First-principles data

calcium hexafluorotitanate (space group Fm-3m, #225) / HSE06 / volume: 17.6 Å³ per atom; vs experimental value: CaTiF6 (R-3m): volume 16.99 Å³/atom (diffraction)
NbMo$_{3}$ (space group P4$_{2}$/mmc, #131) / r2SCAN / density: 9.624 g/cm³ / mean distance to the nearest neighbour: 2.612 Å / lattice constant a: 5.076 Å / lattice constant c: 5.100 Å / mean distance from the Mo site to its first shell of neighbours: 2.920 Å
LaLuScAg$_{3}$ (space group I4/mmm, #139) / N12 (remark: doubtful: it includes the strain energy of another functional's geometry) / formation energy: -0.20 eV per atom
Ac2O3 (space group P-3m1) / DD-PBE0 / computed band gap: 5.66 eV
MgScZnGa (space group Pmmm, #47) / PBEsol / lowest optical phonon at the zone centre (negative if imaginary): 78.21 cm⁻¹
PdAuAgIn (space group I-4m2, #119) / SevenNet-0 (machine-learned potential) / formation energy: -0.28 eV per atom
MgYPdAg (space group F-43m, #216) / HSE06 / density of states within about 0.2 eV of the Fermi level: 0.581 states/eV per atom / mean Fermi velocity: 7.329 10⁵ m/s
MgLaNi$_{2}$Sb$_{2}$ (space group P-3m1, #164) / LDA / density of states within about 0.2 eV of the Fermi level: 0.502 states/eV per atom
Rb$_{3}$GaP$_{2}$O$_{8}$ (space group C2/m, #12) / r2SCANh / computed band gap: 6.00 eV
Ba$_{2}$GeI$_{6}$ (space group R-3m, #166) / rVV10 / bulk modulus: 15 GPa
AsSCl (space group P6$_{3}$mc, #186) / rev-vdW-DF2 / electron effective mass: 0.48 electron masses
BaCaNiSbO$_{6}$ (space group F-43m, #216) / HSE12 (remark: doubtful: the cell and its end members may not have kept one structure) / energy of mixing from Ba2NiSbO6 and Ca2NiSbO6 in the Fm-3m structure: 20.69 meV/atom
Mg$_{4}$Rh$_{3}$Ni (space group R-3m, #166) / r2SCAN / lattice constant a: 4.343 Å / lattice constant c: 21.28 Å / density: 6.660 g/cm³ / mean distance to the nearest neighbour: 2.637 Å
Mg$_{2}$TaAlB$_{8}$ (space group P6/mmm, #191) / rev-vdW-DF2 / density of states within about 0.4 eV of the Fermi level: 0.146 states/eV per atom
Cs2Se (space group Fm-3m), on the lattice of Cs2S / HSE06 / computed band gap: 2.85 eV
tau-manganese aluminum, uniaxial [100] strain of +0.5% / r2SCAN / density of states within about 0.2 eV of the Fermi level: 0.515 states/eV per atom / mean Fermi velocity: 5.333 10⁵ m/s / spin polarisation near the Fermi level: -45.28 % / largest spin moment on one atom: 2.881 μB / energy relative to the unstrained cell: 0.237 meV/atom / uniaxial stress, positive in tension: 1.086 GPa; vs experimental value: unstrained MnAl (τ, P4/mmm): ordered moment 1.94 μB (for Mn)
Fe2Ga (space group I4/mcm) / PBEsol / lowest optical phonon at the zone centre (negative if imaginary): 50.28 cm⁻¹
Ti2N (space group P63/mmc) / LDA / formation energy: -1.15 eV per atom; vs experimental value: Ti2N (P42/mnm): formation enthalpy -397.4 kJ/mol, or -1.373 eV/atom (handbook value quoted as experimental)
W2TaSi6 (space group Fmmm) / PBEsol / phonon-limited resistivity at 300 K: 16.5 μΩ cm
Ga$_{2}$Al$_{3}$P$_{3}$As$_{2}$ (space group Imm2, #44) / SCAN / computed smallest direct gap: 1.868 eV
In$_{4}$B$_{2}$As$_{3}$Sb$_{3}$ (space group P3m1, #156) / PET-MAD-S 1.6 (machine-learned potential) / volume: 26.3 Å³ per atom
CaO2 (space group C2/c), -4.5% biaxial strain in the (001) plane, other dimensions held / PBEsol / energy relative to the unstrained cell: 44.21 meV/atom / mean in-plane stress, positive in tension: -13.72 GPa
sulfur (space group Cmme, #67), at 8 GPa / LDA (remark: without LO-TO splitting) / highest zone-center phonon: 739 cm⁻¹; vs experimental value: S (Fddd) at ambient pressure: highest zone-centre phonon 476.8 cm⁻¹ (vibrational spectroscopy below 20 K)
ZnHg2SSe2 (space group Cmc21) / r2SCANh / computed smallest direct gap: 0.804 eV
chalcopyrite copper gallium telluride (space group I-42d, #122), uniaxially strained by +3% along [100], zero transverse strain / r2SCAN / computed band gap: 0.57 eV; vs experimental value: unstrained CuGaTe2 (I-42d): band gap 1.24 eV (at about 300 K)
RhPdAs (space group P4/nmm, #129) / PBEsol+DMFT / largest lasting moment of a d shell in the paramagnet: 0.028 μB / largest instantaneous moment of a d shell: 1.204 μB / mass enhancement of the quasiparticles: 1.066
sodium thioarsenate (space group I-43m, #217) / r2SCANh / computed band gap: 2.72 eV
titanium monoboride (space group Pnma, #62) / PET-OMAD-S (machine-learned potential) / shear modulus (Hill average): 163.3 GPa / Young's modulus (Hill average): 379.1 GPa / Poisson's ratio (Hill average): 0.161 / longitudinal speed of sound in a polycrystal: 9.288 km/s / transverse speed of sound in a polycrystal: 5.905 km/s / elastic Debye temperature: 885.5 K; vs experimental value: Young's modulus 371 GPa, Debye temperature 662 K (calorimetric, traces of TiB2, low-temperature specific heat)
Ge$_{3}$Se$_{4}$ (space group Pbam, #55) / PBEsol / formation energy: -0.18 eV per atom
HgZnSeS (space group Cc, #9), uniaxial [010] strain of +1.2% / MACE-MPA-0 (machine-learned potential) / energy relative to the unstrained cell: 0.577 meV/atom / uniaxial stress, positive in tension: 0.616 GPa
LaCo$_{2}$Ge$_{2}$ (space group I4/mmm, #139) / PBEsol+DMFT / computed band gap: 0.00 eV
Mn3FeAl4 (space group P4/mmm) / HSE03 (remark: doubtful: it relaxed to a cell whose proportions differ from the given one's by over 8%) / density of states within about 0.2 eV of the Fermi level: 0.346 states/eV per atom / spin polarisation near the Fermi level: -44.14 % / shear modulus (Hill average): 42.34 GPa / Young's modulus (Hill average): 110.3 GPa / elastic constant C11: 121.4 GPa / elastic constant C12: 86.48 GPa